[r2SCAN+rVV10] SbVC2 [R3m] (remark: doubtful: the gap is so narrow that the bands may be inverted): hole effective mass (harmonic mean over directions) = 0.580 mₑ
[GW (G0W0@LDA)] Hf1 S1 Se1 [P3m1], strained +4.5% in shear between [0001] and [1-100]: calculated lowest direct bandgap = 2.222 eV
[r2SCAN+D3(BJ)] Al2 As3 In4 P3 [Pmm2], (001) biaxial strain, ε = -3%: calculated lowest direct bandgap = 1.204 eV
[DFT (LDA)] Co1 Fe4 Pt3 [I4/mmm], (001) biaxial strain, ε = +2.4%: calculated energy gap = 0.0 eV
[DFT-PBE] Ni2 Sc1 Si3 [I4/mmm]: net spin moment = 0.0 μB per atom
[DFT-PBE] Co3 Mo3 Ta2 [Amm2], P = 2.5 GPa: distance from cobalt to the furthest atom in its first coordination sphere = 3.133 Å, volumetric strain = -1.106 %
[DFT-PBEsol] rhombohedral double perovskite Ba2BiTaO6, (0001) biaxial strain, ε = -1%: volume per atom = 16 Å³/atom
[DFT-PBE] Hf1 O6 Sr2 Ti1 [Fm-3m], -3.6% axial strain along [001] at fixed cross-section: average nearest-neighbour interatomic distance = 2.120 Å, shortest center-to-vertex distance in the Ti coordination polyhedron = 1.888 Å, distance from titanium to the furthest atom in its first coordination sphere = 1.976 Å
[PET-OMAD-S (machine-learned potential)] pyrite-type rhodium diselenide [Pa-3] (remark: doubtful: it includes the strain energy of another functional's geometry): enthalpy of formation = -0.5 eV per atom
[DFT-PBEsol] VWO4 [Cmmm] (remark: not the ground state): crystal density = 7.930 g cm⁻³, average nearest-neighbour interatomic distance = 1.940 Å, lattice parameter along the a axis = 6.609 Å, b lattice parameter = 6.782 Å, lattice parameter c = 2.792 Å, mean V-site bond distance (CN = 6) = 1.949 Å
[SevenNet-0 (machine-learned potential)] N3 V2 Zr1 [I4/mmm] (remark: without LO-TO splitting): maximum zone-center phonon frequency (no LO-TO splitting) = 525 1/cm
[PW91] iron platinum [R-3m]: net spin moment = 1.6 μB per atom [observed: FePt (P4/mmm): saturation moment per atom = 1.7 μB (magnetization)]
[DFT-PBEsol] Bi2 Fe1 O6 Sc1 [R3], (0001) biaxial strain, ε = +0.75% (remark: not the ground state): volume per atom = 13 Å³/atom
[HSE06@PBE] Ga1 In5 Se6, 2D slab, +1.2% equibiaxial in-plane strain: calculated lowest direct bandgap = 1.969 eV
[MACE-MPA-0 (machine-learned potential)] Ta3Mo2CrN6 [P3m1]: arithmetic mean of the Voigt and Reuss shear moduli = 154.6 GPa, polycrystalline Young's modulus (Hill) = 406.7 GPa, c11 = 569.1 GPa, c12 = 260.0 GPa, c13 = 244.6 GPa, c33 = 671.3 GPa
[RPBE] Al2 Co1 [P-3m1]: c44 = 25.40 GPa
[DFT-PBE] Cr1 K1 O3 Y1 [Imm2] (remark: not the ground state): density of states N(E) averaged over approximately EF ± 0.2 eV = 0.408 states/eV per atom, spin polarization P close to the Fermi level = 73.61 %, maximum atom-resolved spin moment = 2.721 Bohr magnetons
[TASK] cubic cesium germanium bromide: average electron effective mass = 0.15 mₑ
[DFT-r2SCAN] Ga1 In3 S1 Se3, 2D slab, +0.75% equibiaxial in-plane strain: ionization potential = 6.2 eV
[DFT-r2SCAN] cuprite cuprous oxide: calculated lowest direct bandgap = 0.771 eV [observed: band gap = 2.0 eV (0 K)]
[TPSS] BaO [P4/nmm]: calculated energy gap = 3.1 eV [observed: BaO (rocksalt, Fm-3m): band gap = 4.0 eV]
[Stillinger-Weber (force field)] Cd5 Hg1 Se2 Te4 [P3m1]: volume per atom = 32 Å³/atom
[DFT-PBEsol] layered perovskite Sr2MoO4 [I4/mmm], under uniaxial strain of +1.2% in the [100] direction: lattice parameter c = 12.80 Å, crystal density = 5.723 g cm⁻³, average nearest-neighbour interatomic distance = 2.119 Å, shortest center-to-vertex distance in the Mo coordination polyhedron = 1.936 Å, distance from molybdenum to the furthest atom in its first coordination sphere = 2.092 Å, average transverse strain = -0.282 % [observed: unstrained Sr2MoO4 (K2MgF4 type, I4/mmm): a = 3.92, c = 12.84 Å]
[PET-OMAD-S (machine-learned potential)] indium(I) iodide, 2D slab: lowest optical-branch frequency at the BZ center (negative for an imaginary mode) = 23.91 1/cm
[DFT-PBEsol] Bi1 Hf2 K1 O6 [Amm2], (100) biaxial strain, ε = -1.5%: lattice parameter along the a axis = 8.299 Å, b lattice parameter = 5.663 Å, lattice parameter c = 5.801 Å, crystal density = 8.541 g cm⁻³, average nearest-neighbour interatomic distance = 2.118 Å, shortest center-to-vertex distance in the Hf coordination polyhedron = 2.002 Å
[DFT-PBEsol] Gd2O2S [P-3m1], on the lattice of Lu2O2S: net spin moment = 2.8 μB per atom
[PET-OMat-S (machine-learned potential)] Ni2Zn2SbAs [P4mm]: c44 = 46.15 GPa
[DFT (LDA)] B2 CuZr, under uniaxial strain of +0.5% in the [110] direction: density of states N(E) averaged over approximately EF ± 0.2 eV = 1.278 states/eV per atom, average band velocity magnitude at EF = 3.232 10⁵ m/s, strain-induced change in total energy = 0.094 meV/atom, axial stress under uniaxial loading (tensile positive) = 0.378 GPa
[WC] cubic strontium zirconate [Pm-3m]: isotropic Poisson ratio (VRH) = 0.260, longitudinal sound velocity vl (polycrystalline) = 7.369 km/s, vt (polycrystal) = 4.199 km/s, Debye temperature from elastic constants = 574.5 K [observed: SrZrO3 (Pnma): Poisson's ratio = 0.25]
[r2SCAN+rVV10] ZrTiO4 [P-4m2] (remark: doubtful): hole effective mass (harmonic mean over directions) = 1.624 mₑ
[PET-OMat-S (machine-learned potential)] Al1 B1 La2 O6 [P4/mmm]: lowest optical-branch frequency at the BZ center (negative for an imaginary mode) = -739.2 1/cm
[DFT-r2SCAN] Nb1 O8 Ti3 [Pmm2], (100) biaxial strain, ε = +4.5%: volume per atom = 18 Å³/atom